Relaxed structures from a DFT study of interstitial Ru in BaTiO3 (R3m)

They can include metastable forms and reference structures, such as a clean host or a free molecule. Learned potentials proposed many of the starting structures, and made any amorphous part.

A periodic cell (Ba12O36RuTi12, charge +2, atomic moments summing to 2 μB), relaxed in r2SCAN with forces of up to 0.28 eV/Å left:
61
Lattice="-5.6797 6.5584 -4.6628 2.8399 8.198 4.6628 5.6797 6.5584 -4.6628" pbc="T T T"
O -2.864 9.813 -6.916
Ba -0.057 9.844 -6.945
O -1.347 12.247 -6.899
O 1.425 12.314 -6.854
O 0.068 14.735 -6.919
O 2.798 9.828 -6.849
Ti 0.075 13.058 -5.859
Ba -2.816 11.493 -4.656
Ba 0.016 16.357 -4.652
Ba -0.004 6.552 -4.623
O -1.407 9.024 -4.553
O 4.338 9.047 -4.617
O -4.264 9.065 -4.575
Ba 2.849 11.441 -4.612
O 2.695 16.392 -4.552
O -2.853 6.57 -4.539
O 1.394 9.026 -4.512
O 0.003 11.451 -4.541
O 1.378 13.907 -4.543
O 4.173 13.978 -4.526
Ti -0.02 9.8 -3.574
Ti 5.754 9.81 -3.556
Ti 2.764 14.646 -3.5
Ba 3.196 7.939 -2.636
Ba -0.027 3.285 -2.292
Ba -2.824 8.202 -2.274
O 7.063 10.694 -2.276
Ba -0.026 13.072 -2.27
Ba 5.649 13.139 -2.321
O -1.408 5.774 -2.227
O 1.386 5.771 -2.24
O 0.007 8.235 -2.17
O 1.396 10.641 -2.175
O -1.517 10.701 -2.204
O 4.188 10.667 -2.226
O 2.794 13.122 -2.231
O -1.422 15.553 -2.205
O 1.352 15.575 -2.205
O 4.221 15.597 -2.177
Ti -2.932 11.49 -1.254
Ti -0.018 6.45 -1.204
Ti 0.003 16.369 -1.214
Ti 5.678 16.374 -1.239
Ti 2.924 11.463 -1.139
Ru 1.518 9.06 -0.979
Ba -2.818 14.73 0.004
O 5.697 14.678 0.033
O 0.004 4.943 0.075
O 1.398 7.402 0.09
O 4.193 7.418 0.088
O 1.342 12.312 0.126
O 4.258 12.33 0.069
O 7.037 12.292 0.071
O -1.469 12.401 0.133
O 2.97 9.942 0.203
Ba -0.506 10.052 0.276
Ti 5.679 13.022 1.097
Ti -0.005 13.157 1.115
Ti 2.922 8.197 1.188
O 2.79 6.568 2.414
O 1.354 9.059 2.373

A periodic cell (Ba12O36RuTi12, charge +1, atomic moments summing to 1 μB), relaxed in r2SCAN with forces of up to 0.19 eV/Å left:
61
Lattice="-5.6797 6.5584 -4.6628 2.8399 8.198 4.6628 5.6797 6.5584 -4.6628" pbc="T T T"
Ba 0.032 13.149 -9.282
Ba 0.033 9.815 -6.966
O -2.814 9.831 -6.907
O 2.852 9.841 -6.937
O -1.421 12.294 -6.889
O 1.362 12.36 -6.879
Ti -0.048 13.01 -5.825
Ba 2.82 11.505 -4.668
O 2.931 6.536 -4.595
O 1.374 9.039 -4.583
O -1.432 9.085 -4.599
O 4.241 9.065 -4.63
Ba -2.852 11.46 -4.627
O -0.019 11.507 -4.593
O 4.212 13.982 -4.628
O -2.836 6.589 -4.55
O 1.398 13.976 -4.523
O 2.821 16.409 -4.526
O 1.462 18.888 -4.543
Ti 5.608 9.828 -3.581
Ti 2.858 14.749 -3.573
Ti 0.034 9.779 -3.508
Ru -1.316 7.414 -3.357
O 1.383 5.776 -2.258
Ba 2.87 8.162 -2.342
O 5.565 8.248 -2.263
O 1.434 10.69 -2.271
O 4.214 10.674 -2.282
Ba 0.011 13.124 -2.319
O 2.867 13.058 -2.314
Ba 5.714 13.109 -2.348
O 4.353 15.604 -2.302
O -1.423 5.677 -2.222
O 0.13 8.293 -2.167
O -1.472 10.69 -2.223
O 7.081 10.783 -2.213
O -2.826 13.147 -2.223
O -1.374 15.606 -2.239
O 1.428 15.59 -2.206
Ba -3.274 8.42 -2.053
Ti 2.836 11.396 -1.265
Ti 5.765 16.404 -1.255
Ti 0.036 6.531 -1.199
Ti -2.825 11.539 -1.217
Ti 0.023 16.384 -1.25
Ba 3.21 14.534 -0.288
Ba -0.02 9.847 0.019
Ba 5.641 9.854 0.033
O 1.356 2.52 0.11
O -0.023 4.94 0.069
O 1.44 7.382 0.105
O 4.215 7.4 0.099
O 2.832 9.831 0.057
O -1.374 12.346 0.093
O 1.415 12.339 0.067
O 4.368 12.266 0.082
Ti 2.843 8.185 1.09
Ti 0.039 13.068 1.117
Ti 5.768 13.073 1.115
Ba 2.891 11.487 2.321
O 1.438 9.07 2.401

A periodic cell (Ba12O36RuTi12), relaxed in r2SCAN with forces of up to 0.27 eV/Å left:
61
Lattice="-5.6797 6.5584 -4.6628 2.8399 8.198 4.6628 5.6797 6.5584 -4.6628" pbc="T T T"
O -1.311 12.3 -6.968
O 2.851 9.854 -6.864
O 1.45 12.324 -6.903
O 0.019 14.718 -6.921
O 1.404 17.069 -6.852
Ti 0.085 13.127 -5.902
Ti 2.865 8.253 -5.841
Ba -2.424 11.221 -4.933
O -2.835 6.519 -4.585
Ba -0.027 6.539 -4.608
Ba 5.663 6.548 -4.632
O -1.292 8.93 -4.557
O -4.248 9.01 -4.59
O 4.302 9.03 -4.556
O 0.128 11.411 -4.56
Ba 2.879 11.485 -4.606
O -1.442 13.92 -4.582
O 1.408 13.955 -4.601
O 2.808 16.375 -4.569
O 2.821 6.546 -4.487
O 1.473 9.016 -4.51
O 4.184 13.968 -4.516
Ti 2.77 14.788 -3.583
Ti 0.088 9.774 -3.509
Ti 5.746 9.796 -3.523
Ba 0.014 3.25 -2.295
Ba -2.775 8.176 -2.329
Ba 2.881 8.153 -2.282
Ba 0.008 13.051 -2.323
O 1.386 15.537 -2.257
O 0.03 17.925 -2.308
Ba 2.874 18.011 -2.329
O -1.36 5.74 -2.215
O 1.437 5.714 -2.185
O 0.037 8.144 -2.207
O -1.435 10.645 -2.237
O 1.413 10.595 -2.191
O 4.207 10.668 -2.2
O 2.695 13.042 -2.197
O -2.726 13.185 -2.169
O -1.394 15.561 -2.247
O 4.228 15.707 -2.193
Ba 5.226 13.354 -2.003
Ti 0.048 6.509 -1.212
Ti 2.791 11.389 -1.18
Ti -2.843 11.459 -1.236
Ti -0.012 16.291 -1.233
Ba 5.64 9.839 0.02
O -0.008 4.906 0.117
O 1.404 7.382 0.115
Ba -0.018 9.795 0.06
O 2.819 9.794 0.117
O -1.397 12.286 0.121
O 1.374 12.269 0.134
O 7.052 12.308 0.061
O 4.235 12.292 0.176
Ti 2.868 8.127 1.146
Ti -0.004 13.072 1.114
Ti 5.697 13.081 1.124
Ru 1.504 5.689 1.356
O 1.366 9.035 2.463

A periodic cell (Ba12O36RuTi12, charge +2, atomic moments summing to 2 μB), relaxed in r2SCAN with forces of up to 0.22 eV/Å left:
61
Lattice="-5.6797 6.5584 -4.6628 2.8399 8.198 4.6628 5.6797 6.5584 -4.6628" pbc="T T T"
Ba 0.034 9.816 -6.971
O 2.845 9.84 -6.955
O -2.806 9.837 -6.891
O -1.434 12.295 -6.889
O 1.354 12.364 -6.877
Ti -0.055 13.077 -5.883
Ba 2.812 11.514 -4.67
Ba -5.626 6.588 -4.632
O 2.927 6.554 -4.612
O 1.369 9.048 -4.585
O 4.247 9.066 -4.628
Ba -2.851 11.464 -4.624
O -0.024 11.482 -4.568
O 4.206 13.978 -4.646
O -2.757 6.617 -4.478
O -1.418 9.049 -4.525
O 1.399 13.982 -4.532
O 2.822 16.411 -4.526
O 1.454 18.902 -4.537
Ti 0.062 9.889 -3.564
Ti 5.601 9.863 -3.605
Ti 2.855 14.749 -3.591
Ru -1.319 7.353 -3.301
Ba 5.724 13.1 -2.358
O 1.367 5.777 -2.266
Ba 2.835 8.171 -2.348
O 1.427 10.675 -2.269
O 4.215 10.656 -2.283
O 2.87 13.048 -2.317
Ba 0.019 13.14 -2.309
O 4.366 15.599 -2.308
O -1.427 5.619 -2.197
O 5.557 8.201 -2.235
O 0.056 8.261 -2.209
O -1.481 10.708 -2.216
O 7.07 10.79 -2.201
O -2.829 13.161 -2.227
O -1.352 15.606 -2.215
O 1.432 15.6 -2.193
Ba -3.292 8.479 -2.064
Ti 2.845 11.387 -1.26
Ti 0.032 16.412 -1.262
Ti 0.034 6.501 -1.192
Ti -2.814 11.561 -1.22
Ti 5.777 16.373 -1.249
Ba 3.206 14.538 -0.322
Ba -0.015 9.831 -0.001
Ba 5.639 9.861 0.039
O 1.352 2.517 0.121
O -0.017 4.934 0.076
O 1.44 7.383 0.094
O 4.215 7.393 0.105
O 2.84 9.831 0.052
O 1.412 12.332 0.066
O 4.367 12.272 0.075
O -1.381 12.355 0.09
Ti 2.839 8.171 1.081
Ti 0.041 12.986 1.147
Ti 5.773 13.084 1.111
Ba 2.895 11.474 2.307
O 1.444 9.074 2.399

A periodic cell (Ba12O36RuTi12, charge +5, atomic moments summing to 2.8 μB), relaxed in r2SCAN with forces of up to 0.45 eV/Å left:
61
Lattice="-5.6797 6.5584 -4.6628 2.8399 8.198 4.6628 5.6797 6.5584 -4.6628" pbc="T T T"
Ba 0.013 13.105 -9.291
Ba -0.106 9.891 -6.929
O 1.391 12.25 -6.927
O -1.426 12.282 -6.913
O 0.02 14.692 -6.921
O 1.471 17.133 -6.872
Ti 0.032 13.091 -5.951
Ti 2.872 8.182 -5.419
O -2.868 6.54 -4.557
O -4.234 9.003 -4.577
O -1.388 9.015 -4.622
O 1.452 9.038 -4.551
O 4.278 8.999 -4.636
Ba -2.825 11.478 -4.647
O -0.002 11.452 -4.607
Ba 2.878 11.471 -4.637
O 1.474 13.925 -4.625
O -1.409 13.955 -4.559
Ba 0.035 16.378 -4.626
Ba -0.095 6.5 -4.456
O 2.883 6.544 -4.515
O 1.415 18.827 -4.545
O 4.483 14.23 -4.222
O 3.204 16.36 -4.245
Ti -0.065 9.867 -3.675
Ti 5.845 9.893 -3.445
Ti 2.557 14.603 -3.343
Ru 4.887 15.908 -3.261
O 1.599 10.736 -2.413
O 5.378 17.647 -2.441
O 2.786 3.245 -2.268
Ba -0.064 3.263 -2.318
Ba 2.92 8.174 -2.258
O -1.437 10.67 -2.311
Ba -0.038 13.113 -2.331
O 2.849 13.075 -2.282
O 1.321 15.518 -2.289
O 1.391 5.701 -2.231
O 0.002 8.1 -2.247
Ba -2.773 8.193 -2.249
O 4.329 10.647 -2.245
Ba 5.789 12.994 -2.227
O -2.844 13.091 -2.244
O -1.445 5.712 -2.146
O 3.984 15.398 -1.813
Ti 0.108 6.53 -1.21
Ti 3.074 11.499 -1.204
Ti -2.718 11.577 -1.199
Ti -0.14 16.409 -1.183
Ba 0.424 10.055 -0.609
O 1.512 7.391 0.024
O -1.402 12.312 -0.015
O 4.296 12.31 0.045
O 2.93 9.84 0.068
O 1.39 12.36 0.133
O 0.039 4.872 0.151
Ti 2.899 8.164 1.025
Ti -0.007 13.174 1.077
Ti 5.734 13.039 1.19
O 0.968 8.956 2.236
O 4.189 9.037 2.459

A periodic cell (Ba12O36RuTi12, charge +5, atomic moments summing to 2.9 μB), relaxed in r2SCAN with forces of up to 0.27 eV/Å left:
61
Lattice="-5.6797 6.5584 -4.6628 2.8399 8.198 4.6628 5.6797 6.5584 -4.6628" pbc="T T T"
O -2.771 9.803 -6.904
Ba 0.024 9.765 -6.91
O 2.912 9.847 -6.903
O -1.344 12.274 -6.915
O 1.456 12.276 -6.916
O 0.037 14.699 -6.917
O 1.437 17.187 -6.877
Ti -0.046 13.13 -5.903
Ti -2.97 8.3 -5.811
O -2.712 6.526 -4.594
O 3.001 6.562 -4.562
O -4.215 9.003 -4.59
O -1.328 8.96 -4.554
O 4.35 9.04 -4.559
O -0.007 11.392 -4.619
Ba 2.832 11.458 -4.583
Ba 0.008 16.325 -4.604
O 2.846 16.368 -4.565
O 1.465 18.818 -4.556
O 1.485 9.066 -4.518
O 1.467 13.925 -4.547
O 4.27 13.932 -4.528
Ba 0.497 6.732 -4.255
Ti 0.008 9.799 -3.558
Ti 2.881 14.745 -3.636
Ti 5.652 9.844 -3.514
Ti -2.971 4.814 -3.315
Ba -0.374 12.887 -2.621
Ba 0.024 3.315 -2.299
Ba -2.805 8.167 -2.314
Ba 2.902 8.182 -2.256
Ba 5.676 13.092 -2.264
O -1.342 5.76 -2.199
O 0.039 8.188 -2.168
O -1.481 10.628 -2.239
O 4.283 10.642 -2.23
O 1.48 10.711 -2.191
O 2.817 13.161 -2.159
O 1.463 15.486 -2.175
O -1.328 15.573 -2.218
O 4.361 15.6 -2.173
O 1.454 5.766 -2.128
Ti -2.898 11.379 -1.205
Ti 5.766 16.326 -1.199
Ti 0.011 6.538 -1.136
Ti 2.901 11.271 -1.134
Ru 1.444 13.93 -1.064
Ba 2.806 4.888 0.004
O 4.219 7.374 0.02
Ba -0.004 9.837 0.014
Ba -2.8 14.716 0.02
O 0.021 4.881 0.137
O 1.434 7.412 0.14
O 2.86 9.85 0.087
O -1.317 12.315 0.12
O 4.361 12.332 0.129
O 1.489 12.388 0.066
Ti 5.803 13.006 1.129
Ti 2.752 8.144 1.173
O 2.781 6.535 2.393
O 1.472 9.055 2.404

A periodic cell (Ba12O36RuTi12, charge +6, atomic moments summing to 2.1 μB), relaxed in r2SCAN with forces of up to 0.16 eV/Å left:
61
Lattice="-5.6797 6.5584 -4.6628 2.8399 8.198 4.6628 5.6797 6.5584 -4.6628" pbc="T T T"
O -2.85 9.729 -6.892
O 2.841 9.848 -6.928
O -1.429 12.249 -6.932
O 1.407 12.271 -6.945
O -0.015 14.67 -6.863
Ti 2.838 8.322 -5.891
Ti 0.068 13.069 -5.873
Ti -2.816 8.223 -5.761
Ba 5.655 6.57 -4.663
O -2.845 6.512 -4.561
O 2.839 6.506 -4.574
O -4.266 9.001 -4.564
O -1.411 9 -4.591
O 1.408 9.038 -4.623
O 4.263 9.032 -4.6
O -0.007 11.414 -4.605
Ba 2.858 11.503 -4.625
O 1.451 13.839 -4.587
O 2.788 16.349 -4.59
O -1.472 13.851 -4.544
Ba -0.015 15.897 -4.295
Ti 5.67 9.816 -3.671
Ti 0.019 9.822 -3.608
Ti -2.818 5.01 -3.458
Ti 2.841 14.823 -3.505
Ti 2.824 5.125 -3.357
Ba 5.665 13.566 -2.648
O -1.419 5.746 -2.312
O 1.416 5.729 -2.292
Ba -2.87 8.237 -2.287
O 0.006 8.17 -2.306
Ba 2.86 8.245 -2.302
O -1.445 10.669 -2.27
O 1.455 10.659 -2.266
O -2.884 13.088 -2.255
Ba 0.015 13.086 -2.291
O 2.905 13.064 -2.254
O 4.255 15.647 -2.306
Ba 2.819 18.017 -2.338
O 4.352 10.671 -2.191
O 7.033 10.683 -2.201
O -1.404 15.537 -2.174
O 1.445 15.507 -2.22
Ti -0.053 6.65 -1.263
Ti -2.642 11.539 -1.176
Ti 2.664 11.545 -1.185
Ru 5.701 11.481 -1.088
Ba 2.823 4.931 0.045
O -1.427 7.413 -0.039
O 1.447 7.428 -0.011
Ba 0.01 9.895 -0.016
O 4.347 12.231 0.036
O 7.043 12.243 0.027
O -1.429 12.293 0.038
O 1.439 12.29 0.042
Ba 2.867 14.768 -0.013
O 0.001 4.873 0.081
O 2.908 9.787 0.089
Ti 2.784 8.217 1.109
Ba 2.851 11.471 2.33
O 1.411 9.092 2.376

A periodic cell (Ba12O36RuTi12, charge +5, atomic moments summing to 2.9 μB), relaxed in r2SCAN with forces of up to 0.31 eV/Å left:
61
Lattice="-5.6797 6.5584 -4.6628 2.8399 8.198 4.6628 5.6797 6.5584 -4.6628" pbc="T T T"
O -2.835 9.751 -6.894
O 2.85 9.837 -6.924
O -1.421 12.262 -6.926
O 1.417 12.272 -6.941
O -0.004 14.672 -6.869
Ti 2.83 8.314 -5.897
Ti 0.058 13.085 -5.876
Ti -2.841 8.221 -5.811
Ba 0.024 6.577 -4.677
Ba 5.662 6.565 -4.665
O 2.846 6.492 -4.564
O -4.264 9.005 -4.577
O -1.404 9.003 -4.593
O 1.417 9.029 -4.617
O 4.264 9.026 -4.601
O -0.006 11.412 -4.597
Ba -2.844 11.498 -4.611
Ba 2.852 11.503 -4.633
O 1.453 13.841 -4.585
O -1.48 13.86 -4.55
O 2.783 16.343 -4.584
O -2.835 6.507 -4.55
Ba -0.023 15.886 -4.297
Ti 5.673 9.799 -3.667
Ti 0.011 9.826 -3.618
Ti -2.828 5.018 -3.466
Ti 2.831 14.818 -3.523
Ti 2.83 5.115 -3.341
Ba 5.671 13.584 -2.656
O -1.412 5.739 -2.3
O 1.421 5.727 -2.283
Ba -2.855 8.238 -2.299
O 0.009 8.16 -2.295
Ba 2.859 8.249 -2.302
O -1.447 10.665 -2.264
O 1.454 10.664 -2.267
Ba 0.002 13.092 -2.288
O 4.255 15.646 -2.302
Ba 2.83 18.029 -2.333
O 4.35 10.673 -2.194
O 7.023 10.672 -2.201
O -2.899 13.064 -2.238
O 2.905 13.059 -2.249
O -1.41 15.541 -2.183
O 1.443 15.515 -2.228
Ti -0.055 6.647 -1.262
Ti -2.649 11.541 -1.176
Ti 2.66 11.542 -1.18
Ru 5.696 11.493 -1.093
O -1.432 7.41 -0.035
O 1.446 7.428 -0.011
Ba 0.003 9.896 -0.019
O 4.35 12.236 0.045
O 7.035 12.24 0.042
O -1.429 12.289 0.044
O 1.439 12.292 0.043
O 0.003 4.863 0.092
O 2.894 9.799 0.083
Ti 2.817 8.22 1.099
Ba 2.852 11.477 2.322
O 1.413 9.094 2.38

A periodic cell (Ba26O78RuTi26, charge +2, atomic moments summing to 2 μB), relaxed in r2SCAN:
131
Lattice="-2.8399 11.4772 -4.6628 -8.5196 -1.6396 -9.3255 -5.6797 6.5584 9.3255" pbc="T T T"
O -9.901 4.126 -11.56
O -9.979 9.036 -11.519
Ti -11.34 9.813 -10.482
Ba -8.5 8.191 -9.282
O -14.163 13.011 -9.282
O -8.506 3.303 -9.235
O -9.953 5.757 -9.23
O -11.345 8.168 -9.196
O -12.784 10.617 -9.178
O -9.902 10.656 -9.195
O -7.102 10.654 -9.22
Ti -8.506 1.712 -8.213
Ti -11.34 6.544 -8.234
Ti -8.484 11.464 -8.232
Ba -8.497 4.941 -6.982
Ba -11.329 9.808 -6.96
Ba -5.651 9.836 -6.954
O -9.945 2.503 -6.907
O -7.077 2.491 -6.897
O -11.357 4.898 -6.908
O -5.656 4.886 -6.897
O -12.799 7.379 -6.876
O -9.896 7.378 -6.88
O -7.095 7.386 -6.887
O -8.489 9.801 -6.881
O -12.679 12.25 -6.881
O -9.904 12.278 -6.873
O -8.541 -0.009 -6.814
Ti -11.342 3.287 -5.954
Ti -5.657 3.28 -5.911
Ti -8.49 8.194 -5.905
Ti -11.256 13.059 -5.88
Ba -8.459 1.609 -4.674
Ba -5.651 6.554 -4.657
Ba -14.162 11.462 -4.653
O -5.666 1.601 -4.563
O -9.833 4.126 -4.624
O -7.066 4.121 -4.571
O -4.208 4.116 -4.571
Ba -11.325 6.539 -4.641
O -8.478 6.536 -4.557
O -12.748 9.017 -4.551
Ba -8.496 11.457 -4.632
O -9.957 9.018 -4.547
O -7.087 9.007 -4.548
O -4.305 9.056 -4.53
O -11.332 11.443 -4.548
O -5.766 11.459 -4.526
O -15.6 13.922 -4.527
O -12.794 13.946 -4.539
O -9.908 13.926 -4.549
Ba -3.23 11.708 -4.316
Ti -8.425 4.943 -3.594
Ti -2.819 4.875 -3.562
Ti -11.34 9.821 -3.572
Ti -5.719 9.787 -3.537
Ti -14.074 14.679 -3.419
Ba -10.971 3.058 -2.617
Ba -5.662 3.276 -2.332
Ba -14.189 8.173 -2.3
Ba -8.499 8.194 -2.313
Ba -2.84 8.212 -2.311
Ba -11.308 13.089 -2.298
Ba -5.72 13.132 -2.273
O -4.234 0.842 -2.242
O -8.427 3.214 -2.23
O -2.843 3.281 -2.25
O -9.955 5.742 -2.227
O -7.068 5.744 -2.242
O -12.767 5.753 -2.224
O -4.279 5.761 -2.238
O -11.354 8.162 -2.218
O -5.69 8.166 -2.226
O -7.137 10.642 -2.204
O -12.801 10.674 -2.223
O -9.916 10.653 -2.214
O -4.261 10.669 -2.154
O -14.182 13.119 -2.242
O -8.506 13.08 -2.217
O -12.767 15.558 -2.237
Ti -2.875 1.656 -1.254
Ti -5.658 6.542 -1.241
Ti -11.248 6.613 -1.197
Ti -14.19 11.435 -1.225
Ti -8.518 11.46 -1.232
Ru -12.747 4.08 -1.063
Ba -8.497 4.893 0.003
Ba -2.843 4.927 -0.004
Ba -11.343 9.847 0.021
Ba -5.674 9.804 0.017
Ba -8.483 14.739 0.027
O -4.293 2.483 0.091
O -1.438 2.563 0.134
O -11.342 4.913 0.139
O -5.683 4.889 0.094
O -12.839 7.41 0.128
O -9.939 7.367 0.086
O -7.135 7.374 0.109
O -4.234 7.391 0.098
O -8.525 9.78 0.118
O -12.738 12.321 0.094
O -9.944 12.303 0.112
O -7.065 12.265 0.116
O -11.337 14.731 0.105
Ti -5.664 3.277 1.087
Ti -8.488 8.194 1.114
Ti -5.657 13.026 1.093
Ti -11.351 13.111 1.083
Ba -5.666 6.551 2.327
Ba -8.508 11.439 2.337
O -7.12 4.106 2.443
O -4.232 4.116 2.417
Ba -11.374 6.548 2.353
O -8.522 6.506 2.438
O -9.957 9.01 2.431
O -7.076 9.006 2.439
O -5.677 11.434 2.442
O -9.888 13.947 2.439
O -7.098 13.943 2.438
O -8.521 16.375 2.437
Ti -8.476 4.919 3.447
Ti -5.653 9.818 3.428
Ti -8.503 14.626 3.464
Ba -8.513 8.185 4.669
O -8.504 13.113 4.743
O -7.065 5.741 4.761
O -4.255 5.74 4.771
O -5.67 8.161 4.774
O -7.115 10.669 4.774
Ti -5.66 6.553 5.723
O -7.141 7.406 7.138

A periodic cell (Ba26O78RuTi26, charge +4, atomic moments summing to 3.8 μB), relaxed in r2SCAN with forces of up to 0.15 eV/Å left:
131
Lattice="-2.8399 11.4772 -4.6628 -8.5196 -1.6396 -9.3255 -5.6797 6.5584 9.3255" pbc="T T T"
O -9.897 4.133 -11.552
O -9.977 9.046 -11.542
Ti -11.286 9.908 -10.513
Ba -8.523 -1.584 -9.306
Ba -8.519 8.244 -9.295
O -8.511 3.274 -9.223
O -9.944 5.772 -9.231
O -11.36 8.191 -9.214
O -12.818 10.682 -9.229
O -9.961 10.687 -9.238
O -14.212 13.108 -9.205
Ti -8.516 1.69 -8.238
Ti -11.368 6.593 -8.232
Ti -8.576 11.569 -8.236
Ba -5.683 10.347 -7.311
Ba -8.523 4.938 -6.954
Ba -11.399 9.889 -6.975
O -8.531 -0.027 -6.884
O -9.962 2.509 -6.886
O -7.09 2.471 -6.914
O -11.355 4.926 -6.882
O -5.683 4.894 -6.858
O -12.785 7.43 -6.885
O -9.906 7.408 -6.895
O -8.501 9.81 -6.881
O -12.758 12.332 -6.874
O -9.96 12.314 -6.911
O -7.026 7.418 -6.823
Ti -5.699 3.245 -5.932
Ti -11.363 3.32 -5.906
Ti -11.373 13.14 -5.902
Ti -8.717 8.294 -5.815
Ru -5.678 8.237 -5.716
Ba -8.559 1.675 -4.651
O -4.342 -0.74 -4.625
O -5.724 1.632 -4.583
Ba -11.371 6.596 -4.641
O -9.91 9.037 -4.573
O -7.039 8.984 -4.596
O -4.325 8.984 -4.587
Ba -14.176 11.5 -4.636
Ba -8.518 11.535 -4.647
O -15.638 13.949 -4.571
O -9.902 13.967 -4.552
O -7.178 4.045 -4.521
O -4.185 4.045 -4.51
O -9.951 4.134 -4.548
O -8.504 6.525 -4.542
O -12.722 9.072 -4.542
O -5.683 11.428 -4.536
O -11.34 11.467 -4.546
O -12.819 13.964 -4.549
Ba -5.682 6.048 -4.275
Ti -8.602 4.922 -3.543
Ti -2.764 4.93 -3.536
Ti -11.43 9.921 -3.509
Ti -14.127 14.826 -3.522
Ti -5.675 10.047 -3.3
Ba -11.346 3.311 -2.317
Ba -14.177 8.228 -2.302
Ba -8.513 8.203 -2.294
Ba -2.844 8.211 -2.285
Ba -11.355 13.156 -2.344
Ba -5.681 13.209 -2.287
O -12.78 15.594 -2.251
O -4.258 0.934 -2.242
Ba -5.692 3.249 -2.249
O -8.545 3.26 -2.207
O -2.812 3.322 -2.191
O -12.764 5.765 -2.235
O -9.968 5.757 -2.227
O -11.345 8.182 -2.227
O -5.681 8.185 -2.219
O -12.761 10.69 -2.237
O -9.888 10.695 -2.213
O -7.094 10.671 -2.246
O -4.268 10.664 -2.249
O -14.196 13.104 -2.216
O -8.514 13.097 -2.202
O -7.081 5.752 -2.143
O -4.275 5.757 -2.141
Ti -2.82 1.777 -1.191
Ti -11.357 6.601 -1.236
Ti -5.682 6.611 -1.154
Ti -14.233 11.53 -1.224
Ti -8.566 11.541 -1.19
Ba -8.505 4.941 0.002
Ba -2.839 4.97 0.044
Ba -11.359 9.835 0.01
Ba -8.512 14.818 0.027
O -4.265 2.5 0.116
O -1.418 2.497 0.112
O -11.37 4.891 0.11
O -12.814 7.404 0.093
O -9.915 7.403 0.085
O -7.11 7.42 0.121
O -4.238 7.425 0.123
O -8.518 9.827 0.111
Ba -5.682 9.869 0.07
O -12.758 12.33 0.113
O -9.942 12.322 0.105
O -7.089 12.323 0.109
O -11.363 14.742 0.137
O -5.678 4.915 0.152
Ti -11.37 13.1 1.031
Ti -5.677 3.323 1.108
Ti -8.527 8.23 1.082
Ti -5.681 13.128 1.076
Ba -11.357 6.582 2.322
O -7.137 4.12 2.436
O -8.526 6.539 2.406
Ba -5.672 6.597 2.36
O -9.972 9.03 2.423
O -7.074 9.066 2.447
Ba -8.519 11.492 2.377
O -7.136 13.96 2.437
O -4.248 4.141 2.457
O -5.679 11.482 2.451
O -10.005 13.978 2.51
O -8.546 16.369 2.455
Ti -8.495 4.971 3.38
Ti -5.673 9.868 3.416
Ti -8.324 14.842 3.511
Ba -8.51 8.276 4.639
O -7.048 5.824 4.696
O -4.272 5.795 4.778
O -5.646 8.223 4.769
O -7.085 10.695 4.791
O -8.536 13.089 4.788
Ti -5.604 6.65 5.752
O -7.108 7.496 7.105
